## BaPbS2(11-20) in R-3m, 8.7-Å-thick slab
GGA-PBEsol results
average nearest-neighbor distance ⟨dNN⟩: 2.786 Å
vertical distance between the film's topmost and bottommost nuclei: 6.858 Å
minimum nearest-neighbour distance: 2.706 Å

## Ge7C in P-43m
GGA-PBEsol results
DOS near EF (about ±0.4 eV): 0.117 states/eV per atom

## orthorhombic tridymite (SiO2) in C222_1
GGA-PBEsol results
cell length a: 4.971 Å
lattice constant b: 8.843 Å
c-axis lattice parameter: 8.324 Å
crystal density: 2.181 g/cm³
average nearest-neighbor distance ⟨dNN⟩: 1.625 Å
minimum nearest-neighbour distance: 1.619 Å
observed: a = 5.034, b = 8.755, c = 8.212 Å (diffraction, on the paper's own axes), density = 2.26 g/cm³ (α-tridymite, natural mineral)

## hcp Cu in P63/mmc
DFT-LDA results
volume: 10.9 Å³/atom
observed: Cu (Fm-3m): volume = 11.83 Å³/atom (diffraction)

## BiSb, (11-20) film, about 9 Å thick, with As for the outermost Sb
HSE06@PBE results
remark: doubtful: the step to a band edge, which was taken from another method's bands, may not hold here
ionisation energy: 4.73 eV

## IrNi3 in R-3m, (11-20) surface, 5.2 Å film
GGA-PBE results
surface energy γ: 2.37 J m⁻²

## TaS2 in R-3m
vdW-DF2 results
volume: 22.1 Å³/atom
observed: TaS2 (Fmm2): volume = 35.06 Å³/atom (diffraction)

## ordered GaTe0.25Se0.75 in P3m1, neutral Se-site vacancy (site 3 of 3), 32-atom cell, μi = μi(pure element)
r²SCAN+rVV10 results
remark: doubtful: it includes the strain energy of another functional's geometry
E_f: 3.49 eV

## ilmenite-type MgSnO3(0001), 9.5-Å-thick slab
GGA-PBE results
average nearest-neighbor distance ⟨dNN⟩: 2.010 Å
vertical distance between the film's topmost and bottommost nuclei: 7.650 Å
minimum nearest-neighbour distance: 1.914 Å

## ZnTiO2Cl2, 2D sheet
DFT-LDA results
remark: doubtful
ionisation energy: 7.66 eV

## rock-salt SnP(001) in Fm-3m, 16.8-Å-thick slab
revPBE results
remark: doubtful: it includes the strain energy of another functional's geometry
surface energy γ: 0.36 J m⁻²

## CdZn3S3O in Amm2
PBE+U results
average electron effective mass: 0.18 m_0

## Sr6SnPbO2 in Fm-3m
HSE06 hybrid DFT results
remark: doubtful: it includes the strain energy of another functional's geometry
energy relative to the composition-weighted average of Sr3PbO and Sr3SnO in their Pm-3m forms: 0.163 meV per atom

## WGeSi in I4mm, (100) surface, 4.9 Å film
GGA-PBE results
average nearest-neighbor distance ⟨dNN⟩: 2.524 Å
vertical distance between the film's topmost and bottommost nuclei: 3.634 Å
minimum nearest-neighbour distance: 2.417 Å

## LiBeAs(001) in P4/nmm, 12.1-Å-thick slab
PBEsol+D3(BJ) results
ionisation energy: 3.15 eV

## ordered In0.4Al0.6Sb0.4As0.6 in Cm, substitutional Sn on the Sb site (next to 1 Al and 3 In), on 1 of 6 sublattice sites
r2SCAN meta-GGA results
remark: doubtful: the moment doesn't fit the electron count, so bands are partly filled on this k-mesh
total spin magnetic moment of the cell: 0.556 Bohr magnetons
largest local spin magnetic moment μ_spin: 0.093 Bohr magnetons

## ScZnAlO4(11-20) in R3m, 4.9-Å-thick slab
GGA-PBEsol results
average nearest-neighbor distance ⟨dNN⟩: 1.850 Å
vertical distance between the film's topmost and bottommost nuclei: 4.740 Å
minimum nearest-neighbour distance: 1.701 Å

## ZrMoS4 in Pmmn
MACE-MPA-0 (machine-learned potential) results
remark: doubtful: it includes the strain energy of another functional's geometry
formation enthalpy: -1.01 eV per atom

## CoB(010) in Pnma, 6.1-Å-thick slab
GGA-PBEsol results
work function: 5.47 eV

## Ca4Cl5F3 in P-43m
WC results
average electron effective mass: 0.88 m_0

## L12 LaSn3(111) in Pm-3m, 10.9-Å-thick slab
GGA-PBEsol results
average nearest-neighbor distance ⟨dNN⟩: 3.206 Å
vertical distance between the film's topmost and bottommost nuclei: 8.191 Å
minimum nearest-neighbour distance: 3.163 Å

## Hf2MnCo in P4/mmm, (110) surface, 8.8 Å film
GGA-PBEsol results
remark: doubtful
work function: 4.34 eV

## rhombohedral Sb2Se3 in R-3m
HSE06 hybrid DFT results
calculated direct gap Eg,dir: 0.280 eV
observed: Sb2Se3 (orthorhombic, Pnma): smallest direct gap = 1.17 eV (298 K)

## MnP-type NiSi in Pnma, (100) surface, 10.3 Å film
GGA-PBE results
work function: 4.82 eV
observed: NiSi (Pnma): work function = 4.82 eV

## Ga2AlP2As in P3m1
GGA-PBE results
volume: 21.8 Å³/atom

## Pt in Fm-3m, (111) surface, 20.6 Å film
PBE+rVV10L results
work function: 5.77 eV
observed: work function = 5.7 eV (single crystal, (111) face, photoemission)

## HfSnMoS6, substitutional Sb on the Sn site in a sheet, on 1 of 4 sublattice sites
GGA-PBEsol results
calculated gap between the highest occupied and lowest unoccupied levels: 0.000 eV

## Na2GeO3 in Cm, substitutional Sb on the Ge site, on 1 of 6 sublattice sites
GGA-PBEsol results
calculated largest energy gap near the Fermi level: 1.775 eV
calculated gap between the highest occupied and lowest unoccupied levels: 0.089 eV

## WC-type NbN(11-20) in P-6m2, 8.8-Å-thick slab
GGA-PBEsol results
DOS near EF (about ±0.2 eV): 0.545 states/eV per atom

## Ga2AlN2As in P3m1, Si substituting for N (next to 4 Ga), 1 in 8
MACE-MPA-0 (machine-learned potential) results
substitution energy: 2.17 eV

## In3P2Sb in C222
PET-OMAD-S+D3(BJ) (machine-learned potential) results
bulk modulus: 60 GPa

## MgCd2SeTe2(11-20) in P3m1, 4.5-Å-thick slab
WC results
ionisation energy: 5.76 eV